Task: estimate the r²SCAN+U result for NpTlCs2Cl6 (Pmmn).
Answer: mean atomic volume 39.5 Å^3/atom

Q: What does r2SCAN give for Ho3Na3TeS8 (R-3m)?
A: The mean atomic volume is 23.8 Å^3/atom.

Q: What does r²SCAN+U+rVV10 give for CuKSbI6 (C2)?
A: The mean atomic volume is 41.0 Å^3/atom.

Q: What does r2SCAN give for CrTaGe (P-62m)?
A: The mean atomic volume is 15.2 Å^3/atom.

Task: estimate the r²SCAN+U result for Cr2ZrTaO8 (Cmmm).
Answer: mean atomic volume 11.0 Å^3/atom

Q: What does r2SCAN give for B2 VRu (Pm-3m)?
A: The mean atomic volume is 13.5 Å^3/atom.
When VRu (Pm-3m) is measured, the volume is 13.37 Å³/atom (diffraction).

Q: What does r²SCAN+rVV10 give for Na2I3Br6 (C2/c)?
A: The mean atomic volume is 34.3 Å^3/atom.

Q: What does r2SCAN give for Ru3Ta2Y (P4/mmm)?
A: The mean atomic volume is 17.2 Å^3/atom.

Q: What does r2SCAN give for BiPtTi6 (Pm-3)?
A: The mean atomic volume is 17.1 Å^3/atom.

Task: estimate the r2SCAN result for CaGeF6 (R-3).
Answer: mean atomic volume 14.3 Å^3/atom

Q: What does r2SCAN give for TmLi3As2 (P-3m1)?
A: The mean atomic volume is 17.0 Å^3/atom.

Task: estimate the r2SCAN result for PdIrRh2 (R-3m).
Answer: mean atomic volume 14.1 Å^3/atom

Q: What does r²SCAN+rVV10 give for ordered K0.5Li0.5Se (I-42d)?
A: The mean atomic volume is 28.1 Å^3/atom.

Q: What does r2SCAN give for Au3SrBa4 (Cc)?
A: The mean atomic volume is 44.7 Å^3/atom.

Task: estimate the r2SCAN result for GaRh2NiSc4 (R-3m).
Answer: mean atomic volume 16.9 Å^3/atom

Q: What does r²SCAN+U+rVV10 give for Cu2Sr3O4I2 (I4/mmm)?
A: The mean atomic volume is 19.2 Å^3/atom.

Q: What does r2SCAN give for CoFe2 (P-3m1)?
A: The mean atomic volume is 11.4 Å^3/atom.

Q: What does r2SCAN give for TiLiRbO3 (Cmcm)?
A: The mean atomic volume is 13.2 Å^3/atom.

Task: estimate the r²SCAN+rVV10 result for VSe2 (P6_3/mmc).
Answer: mean atomic volume 20.5 Å^3/atom

Task: estimate the r2SCAN result for LaZn2Ga2 (I4/mmm).
Answer: mean atomic volume 19.5 Å^3/atom

Q: What does r2SCAN give for Sc5Te3 (P63/mcm)?
A: The mean atomic volume is 22.7 Å^3/atom.

Q: What does r²SCAN+rVV10 give for NaKAsSe3 (Cmcm)?
A: The mean atomic volume is 28.3 Å^3/atom.

Q: What does r2SCAN give for Ga4In2Ba (Immm)?
A: The mean atomic volume is 24.3 Å^3/atom.

Task: estimate the r²SCAN+U result for UKRb2Cl8 (P2/m).
Answer: mean atomic volume 38.2 Å^3/atom

Task: estimate the r2SCAN result for AlNiCoMg (F-43m).
Answer: mean atomic volume 12.5 Å^3/atom

Task: estimate the r2SCAN result for VPd4Zn (P4/mmm).
Answer: mean atomic volume 14.4 Å^3/atom

Task: estimate the r2SCAN result for Re5Nd12C15 (P-62m).
Answer: mean atomic volume 17.5 Å^3/atom

Q: What does r2SCAN give for AlZnNaF6 (P-31c)?
A: The mean atomic volume is 12.0 Å^3/atom.

Q: What does r²SCAN+U+rVV10 give for MnTl4Br6 (P4/mnc)?
A: The mean atomic volume is 30.8 Å^3/atom.

Task: estimate the r²SCAN+rVV10 result for C22H26O6S (Amm2).
Answer: mean atomic volume 9.6 Å^3/atom

Q: What does r2SCAN give for Rh5Y4Sr (P4/mmm)?
A: The mean atomic volume is 20.6 Å^3/atom.

Q: What does r2SCAN give for Pd2RuNb (P4/mmm)?
A: The mean atomic volume is 14.9 Å^3/atom.